{"compound": "GdAlO3 perovskite", "space_group": "Pnma", "method": "r2SCAN+D4", "unit cell dimension a [Å]": 5.292, "b lattice parameter [Å]": 7.426, "c-axis lattice parameter [Å]": 5.236, "experiment": "a = 5.305, b = 7.449, c = 5.254 Å (295 K, diffraction, on the paper's own axes)"}
{"compound": "SnZr₂C MAX phase", "method": "PBE0", "incompressibility [GPa]": 136}
{"compound": "alpha-Mn₃O₄", "method": "PBE+D3", "remark": "D3 may have made this false", "orientation-averaged shear modulus G [GPa]": 41.2, "E (polycrystalline average) [GPa]": 112, "polycrystalline Poisson's ratio ν": 0.354, "stiffness matrix element C11 [GPa]": 238, "stiffness matrix element C12 [GPa]": 90.5, "stiffness matrix element C13 [GPa]": 94.9}
{"compound": "Mn₂Nb Laves phase", "method": "rev-vdW-DF2", "remark": "in its own antiferromagnetic order", "magnetic moment [μ_B/atom]": 0.00}